| Formula | Space group | Functional | Result | measured |
|---|---|---|---|---|
| Pt8Co | I4/mmm | DFT (r2SCAN) | cobalt site moment 2.35 Bohr magnetons | - |
| CuRh2O4 | Fd-3m | r2SCAN+U | copper site moment 0.24 Bohr magnetons; rhodium site moment 0.18 Bohr magnetons; oxygen site moment 0.08 Bohr magnetons | CuRh2O4 (I41/amd): ordered moment = 0.56 μB (for Cu, reduced by quantum fluctuations, at 4 K, by neutron diffraction, on a powder) |
| TaAg2F8 | C2/m | r2SCAN+rVV10 | silver site moment 0.31 Bohr magnetons | - |
| Co4Mn3Ti | Im-3m | DFT (r2SCAN) | titanium site moment -0.79 Bohr magnetons; manganese site moment 3.18 Bohr magnetons; cobalt site moment 1.33 Bohr magnetons | - |